Computed values

a learned potential, harmonic, on a structure that the potential relaxed and DFT didn't gives calcium sulfate (Pmn2₁, #31) a lowest optical phonon at Γ (negative if imaginary) by a learned potential of 92 cm⁻¹, a highest phonon at Γ without the LO shift by a learned potential of 1179 cm⁻¹, a lowest phonon among the waves that double the cell (negative if imaginary) by a learned potential of 57 cm⁻¹, a most imaginary phonon (negative, or 0 if there is none) by a learned potential of 0 cm⁻¹, a top of the phonon spectrum by a learned potential of 1271 cm⁻¹ and a mean phonon frequency by a learned potential of 495 cm⁻¹. Experiment gives CaSO4 (Cmcm) a highest zone-centre phonon of 1160 cm⁻¹ (Raman).
r²SCAN+rVV10 predicts that InBi₃ (R3̄m, #166) has a volume of 32.5 Å³/atom.
r2SCAN meta-GGA gives Be₂GeB₂O₇ (Imm2, #44) a density of 3.82 g/cm³, an energy above competing phases of 91 meV/atom and a cohesive energy of 6.05 eV/atom.
r²SCAN, for the best-conducting or the mean polarisation gives Zr4S5 (C2/m) an energy of the lowest plasmon for the best-conducting or the mean polarisation of 2.93 eV.
strained cells' stresses (r²SCAN) gives Ca₂BiVO₆ (Cmc2₁, #36) a longitudinal modulus, as AMSET was given it of 110 GPa.
r2SCAN meta-GGA gives CuAu-type copper indium telluride a shear modulus of 22 GPa and a Young's modulus of 57 GPa. In the lab, CuInTe2 (chalcopyrite, I-42d) shows a Young's modulus of 64 GPa (ultrasound).
HSE06 hybrid DFT gives CaAl₂Se₄ (Cccm, #66) a calculated band gap of 3.89 eV.
r2SCAN meta-GGA gives HfTi₂O (Cmmm, #65) a volume of 14.5 Å³/atom.
r2SCAN meta-GGA gives CaTaN₂ (Fd3̄m, #227) a volume of 12.0 Å³/atom.
r²SCAN+rVV10 predicts that LuBiSe₂ (R3̄m, #166) has a magnetic moment of 0.00 μB/atom.
Meep, on r²SCAN+U with the gap of HSE06 gives Cu₃Ti₂Nb₂O₁₂ (Pn3̄, #201) a wire-grid extinction ratio at 193 nm of 26.7 dB and a wire-grid transmittance at 193 nm of 28 %.
r²SCAN+rVV10 gives (OF2)(PF5) (Pmn21) a formation energy of -1.89 eV/atom.
r2SCAN meta-GGA gives the (100) surface of MnCo7 (Fm-3m) a surface energy of 2.36 J/m2.
r²SCAN, of the electrons alone, at long wavelengths gives zinc metasilicate (R3c, #161) a birefringence of 0.026 and a refractive index of 1.929. When ZnSiO3 (amorphous) is measured, the refractive index is 1.65 (at 589 nm).
r2SCAN meta-GGA predicts that YPd (Cmcm, #63) has a spin polarisation of the current, negative for the minority spin of 0.00 %, a lowest plasma frequency of any direction of 3.63 eV, a highest plasma frequency of any direction of 5.78 eV, a resistivity times mean free path of 12.4 10⁻¹⁶ Ω m², a resistivity times mean free path, along the best axis of 8.7 10⁻¹⁶ Ω m² and a resistivity times mean free path, along the worst axis of 22.5 10⁻¹⁶ Ω m².
r2SCAN meta-GGA predicts that CoNi2 (Immm) has a density of 9.24 g/cm³, an energy above competing phases of 6 meV/atom, a cohesive energy of 4.69 eV/atom and a states at Fermi level of 0.75 per eV per atom.